{"compound": "Sr2SbNbO6", "space_group": "Amm2, orthorhombic", "method": "PBE0", "calculated band gap [eV]": 4.6}
{"compound": "HfAl2SrO6", "space_group": "P4/mmm, tetragonal", "system": "P = 10 GPa", "method": "HSE06@PBE", "calculated smallest direct gap [eV]": 4.720}
{"compound": "Sn3MgO4", "space_group": "P4mm, tetragonal", "system": "P = 1.5 GPa", "method": "PBEsol+SOC", "calculated smallest direct gap [eV]": 1.753}
{"compound": "PbSiSb2", "space_group": "R3m, rhombohedral", "system": "P = 2 GPa", "method": "rVV10", "lattice constant a [Å]": 3.772, "lattice constant c [Å]": 29.51, "density [g/cm³]": 6.559, "mean distance to the nearest neighbour [Å]": 2.720, "mean distance from the Sb site to its first shell of neighbours [Å]": 2.567}
{"compound": "VZnAs", "space_group": "C2", "method": "PBE", "remark": "doubtful: it includes the strain energy of another functional's geometry", "energy of formation [eV per atom]": 0.0}
{"compound": "nevskite (BiSe)", "space_group": "P-3m1, trigonal", "system": "(0001) plane strained biaxially by +0.5%", "method": "GFN1-xTB (tight binding)", "energy relative to the unstrained cell [meV/atom]": 0.295, "mean in-plane stress, positive in tension [GPa]": 0.376}
{"compound": "Co3NiSiGe", "space_group": "Pm", "system": "+4.5% biaxial strain in the (010) plane", "method": "PBE", "longest distance from Si to its first shell of neighbours [Å]": 2.905, "strain normal to the (010) plane [%]": -4.038}
{"compound": "rock salt YAs", "space_group": "Fm-3m, cubic", "system": "uniaxial strain ∥ [001]: -1.5%", "method": "CHGNet 0.3.0 (machine-learned potential)", "volume [Å³ per atom]": 25, "measured": "unstrained YAs (Fm-3m): volume = 24.21 Å³/atom (diffraction)"}
{"compound": "Bi2Mn2Ba", "space_group": "I4/mmm, tetragonal", "method": "LDA", "remark": "doubtful: the gap is so narrow that the bands may be crossed or inverted", "calculated band gap [eV]": 0.0}
{"compound": "GeSiS2Se2", "space_group": "P1", "system": "P1 order with 67% unlike pairs", "method": "PET-OMAD-S (machine-learned potential)", "volume [Å³ per atom]": 24}
{"compound": "MoSTe", "space_group": "R3m, rhombohedral", "method": "HSE06+D3(BJ)-ATM", "calculated band gap [eV]": 1.1}
{"compound": "ordered Hf0.5Ti0.5NbC2", "space_group": "C2/m, monoclinic", "system": "(001) plane strained biaxially by -1.2%", "method": "PBE", "volume [Å³ per atom]": 11}
{"compound": "argutite (GeO2)", "system": "P = 8 GPa", "method": "PBE+D3(BJ)", "hole mass (harmonic mean over directions) [m_e]": 1.282, "shear modulus (Hill average) [GPa]": 132.8, "Young's modulus (Hill average) [GPa]": 340.2, "elastic constant C11 [GPa]": 318.7, "elastic constant C13 [GPa]": 184.2, "measured": "GeO2 (P42/mnm) at ambient pressure: C13 = 187.4 GPa (single crystal, ultrasonics); GeO2 (rutile structure, P42/mnm) at ambient pressure: C11 = 337.2 GPa (298 K); GeO2 (rutile, P42/mnm) at ambient pressure: shear modulus = 150.9 GPa (293 K, Hill average of single-crystal elastic constants, ultrasonic pulse); GeO2 (tetragonal, P42/mnm) at ambient pressure: Young's modulus = 378 GPa (isotropic average)"}
{"compound": "ordered Si0.375Ge0.625", "space_group": "P-43m, cubic", "method": "GW (G₀W₀@PBE)", "calculated smallest direct gap [eV]": 0.974}
{"compound": "PtNi2GeSi2", "space_group": "Pmm2", "system": "at 16 GPa", "method": "PBE", "density of states within about 0.4 eV of the Fermi level [states/eV per atom]": 0.259}
{"compound": "ReSeTe", "system": "freestanding sheet", "method": "r2SCAN", "lowest optical phonon at the zone centre (negative if imaginary) [cm⁻¹]": 104.4}
{"compound": "GeC", "space_group": "P3m1", "system": "-1.5% biaxial strain in the (0001) plane", "method": "PBEsol", "hole mass (harmonic mean over directions) [m_e]": 0.464, "energy relative to the unstrained cell [meV/atom]": 8.471, "mean in-plane stress, positive in tension [GPa]": -7.847}
{"compound": "AgRu2Rh", "space_group": "P3m1, trigonal", "method": "PW91", "density of states within about 0.2 eV of the Fermi level [states/eV per atom]": 1.130, "mean Fermi velocity [10⁵ m/s]": 3.475}
{"compound": "HfGe2SiO8", "space_group": "Pmmm", "system": "+1% uniaxial strain along [001]", "method": "PBEsol", "hole mass (harmonic mean over directions) [m_e]": 1.774, "energy relative to the unstrained cell [meV/atom]": 1.278, "uniaxial stress, positive in tension [GPa]": 4.584}
{"compound": "AlTa3C2", "space_group": "P63/mmc, hexagonal", "system": "(0001) plane strained biaxially by +2%", "method": "revPBE+SOC", "density of states within about 0.4 eV of the Fermi level [states/eV per atom]": 0.268}
{"compound": "In2Ga2AlAs5", "space_group": "Cm", "method": "PBEsol", "volume [Å³ per atom]": 25}
{"compound": "AlGaInP3", "space_group": "P3m1, trigonal", "system": "(0001) plane strained biaxially by +3%", "method": "r2SCAN", "energy relative to the unstrained cell [meV/atom]": 20.70, "mean in-plane stress, positive in tension [GPa]": 4.768}
{"compound": "Co2CaGe2", "space_group": "I4/mmm, tetragonal", "system": "at the lattice parameters of CaPd2Ge2", "method": "r2SCAN", "net moment [μB per atom]": 0.3}
{"compound": "VTaN2", "space_group": "P4/mmm, tetragonal", "method": "MACE-MPA-0 (machine-learned potential)", "volume [Å³ per atom]": 10}